First-principles data

[DFT (r2SCAN)] Hg3TiMoO2F8 (Pc): E_form = -2.42 eV/atom
[DFT (r2SCAN)] YScSe2 (R-3m): E_form = -1.90 eV/atom
[DFT (r2SCAN)] LiMgOsH6 (P-4m2): average volume per atom = 8.3 Å³/atom
[DFT (PBEsol)] dibarium nitride (R-3m): average volume per atom = 33.3 Å³/atom; vs experiment: volume = 35.03 Å³/atom (293 K, diffraction)